Computed values

Cs2CaO2 [P-3m1] was studied in PBEsol (remark: without LO-TO splitting), where its highest phonon wavenumber at q = 0 (without LO–TO splitting) equals 404 cm⁻¹.

Within MACE-MPA-0 (machine-learned potential), Na2CdSTe [P3m1] is found to have an average volume per atom of 27.6 Å³ per atom.

Within PBEsol, BAl3Sb4 [R3m] (under 1.5 GPa pressure) is found to have an electronic density of states near the Fermi level (within about 0.2 eV) of 0.034 states/eV per atom.

SnPb5Te6 [P-31m] was studied in HSE06, where its aggregate shear-wave velocity V_S equals 1.680 km/s and its θ_D from elastic constants equals 170.6 K.

AgAuCd2Ga2Te6 [P1] was studied in PBEsol (remark: doubtful: it relaxed to a cell whose proportions differ from the given one's by over 8%), where its average volume per atom equals 31.2 Å³ per atom.

Within DD-RSH-CAM, BaZrO3 [Imma] (in the unit cell of SrZrO3) is found to have a calculated E_g^dir of 6.019 eV. Experimentally, unstrained BaZrO3 (cubic perovskite, Pm-3m) has a smallest direct gap of 4.89 eV (UV-visible transmittance).

LiTlInNbTe4 [I222] was studied in PBE0, where its calculated E_g^dir equals 2.369 eV.

AuGaSeS [C2] was studied in SevenNet-l3i5 (machine-learned potential), where its aggregate shear-wave velocity V_S equals 1.128 km/s and its θ_D from elastic constants equals 126.9 K.

Sr3Al2SnGe [Imm2] was studied in BLYP, where its calculated E_gap equals 0.00 eV.

Within MACE-MPA-0 (machine-learned potential), LiCd2AlO4 [I-42m] is found to have a B_0 of 81 GPa.

Within HISS+SOC, Mg3PBrI2 [Pm] is found to have a calculated E_g^dir of 3.486 eV.

Within r²SCANh, TiGe2O6 [P-31m] (in the unit cell of ZrGe2O6) is found to have a calculated E_gap of 3.14 eV.

Within rev-vdW-DF2, ZrMnCoGe [F-43m] (biaxial ε_∥ = +3%, (001) plane) is found to have an elastic strain energy of 24.65 meV per atom and an avg. in-plane stress (+ = tension) of 9.414 GPa.

Within PBEsol0, HfSnS4 [Cm] is found to have a calculated E_gap of 2.61 eV.

InAlP2 [R3m] (biaxial ε_∥ = +1%, (11-20) plane) was studied in r²SCAN+D4, where its calculated E_g^dir equals 1.752 eV. Experimentally, Al0.5In0.5P (alloy, F-43m) has a smallest direct gap of 2.61 eV (film, 6e+17 carriers per cm³, p-type cladding layer in laser structure, photoreflectance).

Na2InNbO4 [I-42m] was studied in r2SCAN, where its calculated E_g^dir equals 3.251 eV.